Calculated properties

monoclinic CuLiSnTe3 in P21/m was studied in SOGGA, where its electronic DOS in a window of about ±0.4 eV centered on the Fermi energy equals 0.277 states/eV per atom.
rhombohedral AlGa4N6P in R3 was studied in PET-OMat-S+D3(BJ) (machine-learned potential), where its Hill shear modulus equals 59.36 GPa, its E_Hill equals 158.4 GPa, its C11 equals 278.3 GPa, its C12 equals 102.7 GPa, its C13 equals 78.48 GPa and its C33 equals 359.2 GPa.
Within SOGGA11, triclinic C14H8CuP6O2 in P-1 (P = 3 GPa) is found to have an electronic DOS in a window of about ±0.4 eV centered on the Fermi energy of 0.098 states/eV per atom.
Within r²SCAN, orthorhombic Cu2GeTe3 in Imm2 is found to have an electronic DOS in a window of about ±0.2 eV centered on the Fermi energy of 0.154 states/eV per atom and an E − E(Cc) of -3.01 meV per atom.
monoclinic AgAsCu2S3Se in Cm was studied in HSE, where its calculated lowest direct band-gap energy E_dir equals 0.847 eV.
rhombohedral Bi8Se3 in R-3m was studied in rev-vdW-DF2, where its cell volume per atom equals 32.4 Å³ per atom.
In the lab, unstrained CuLaO3 (R-3c) shows a volume of 11.54 Å³/atom (diffraction). Within SevenNet-0 (machine-learned potential), rhombohedral CuLaO3 in R-3c (-0.5% (0001) biaxial strain) is found to have a cell volume per atom of 11.7 Å³ per atom.
SrZnAsH in R-3m was studied in r²SCAN-L (remark: doubtful: it includes the strain energy of another functional's geometry), where its ΔH_f equals -0.80 eV per atom.